Computed values

Formula  Space group  System  Functional  Remark  Result  lab value
AlTaO4  C2/c  -  WC  doubtful: it includes the strain energy of another functional's geometry  relative total energy (P$\bar{4}$m2 phase taken as zero) -142.8 meV per atom  -
WMo$_2$S$_4$TeSe  -  2D sheet  GGA-PBEsol  doubtful  ionization potential (IP) 5.3 eV  -
orthorhombic MgCd$_2$SSe$_2$  Imm2  -  PET-OMat-S (machine-learned potential)  -  isotropic shear modulus μ (Hill approximation) 16.28 GPa; Young's modulus E in the Hill approximation 43.81 GPa; Poisson's ratio ν$_H$ in the Hill approximation 0.346; longitudinal wave speed c$_L$ in a polycrystal 3.952 km/s; transverse acoustic velocity v$_T$ in polycrystalline form 1.919 km/s; Θ$_D$ (elastic) 212.7 K  -
wurtzite gallium mononitride  P6$_3$mc  +2% biaxial strain parallel to (0001), zero out-of-plane strain  GW (G₀W₀@PBE)  -  calculated E$_g$^dir 2.431 eV  unstrained GaN (P63mc): band gap 3.34 eV